Simulation summary

Calculations on Co2Cu (P4/mmm, no. 123) with MACE-MPA-0 (machine-learned potential) yield a volume of 13.9 A^3/atom. With PBEsol+D3, we obtain for RbSO2F (P21/m) (-1% biaxial strain in the (001) plane) a volume of 17.5 A^3/atom. Measurements on unstrained RbSO2F (P21/m) find a volume of 19.46 Å³/atom (diffraction). Calculations on CoPtNi (Imm2) (+2% biaxial strain in the (001) plane) with MACE-MPA-0 (machine-learned potential) yield a volume of 13.1 A^3/atom. With PET-OMat-S (machine-learned potential), we obtain for GeSi2O6 (C222, no. 21) (+2% biaxial strain in the (100) plane) a volume of 15.2 A^3/atom. Calculations on SrPbTi2O6 (I4mm, no. 107) with MACE-MPA-0 (machine-learned potential) yield a volume of 12.7 A^3/atom. With PET-MAD-S 1.6 (machine-learned potential), we obtain for GaP (R-3m, no. 166) a volume of 20.3 A^3/atom. Measurements on GaP (F-43m) find a volume of 20.24 Å³/atom (diffraction). Calculations on Ga3V3As8 (P-6, no. 174) with LDA (remark: doubtful) yield a volume of 21.6 A^3/atom. With PBE, we obtain for YF3 (Pm-3m, no. 221) a volume of 20.9 A^3/atom. Measurements on YF3 (Pnma) find a volume of 11.96 Å³/atom (diffraction). With GFN1-xTB (tight binding), we obtain for SnSi7 (P21/m) (-0.8% uniaxial strain along [001]) a volume of 22.8 A^3/atom. With PBEsol, we obtain for Sn2HfSiO8 (P2, no. 3) a volume of 10.9 A^3/atom. With SevenNet-l3i5+D3(BJ) (machine-learned potential), we obtain for In2Ga6Te3Se5 (P3m1, no. 156) a volume of 28.1 A^3/atom. Calculations on rutile SnO2 (P42/mnm) with r²SCAN yield a volume of 12.1 A^3/atom. When it is measured, the volume is 11.97 Å³/atom (diffraction). Calculations on Zn3InAlO6 (R3m, no. 160) (at 2.5 GPa) with PBEsol yield a volume of 11.7 A^3/atom. With PBE, we obtain for Y2GaSn2As (Amm2, no. 38) (-1.6% uniaxial strain along [100]) a volume of 24.0 A^3/atom. Calculations on Ga4Se3S (P3m1) (+2% biaxial strain in the (0001) plane) with PET-OMat-S+D3(BJ) (machine-learned potential) yield a volume of 24.4 A^3/atom. With MACE-MPA-0+D3(BJ) (machine-learned potential), we obtain for KScSTe (R3m, no. 160) (-1.5% uniaxial strain along [11-20]) a volume of 26.3 A^3/atom.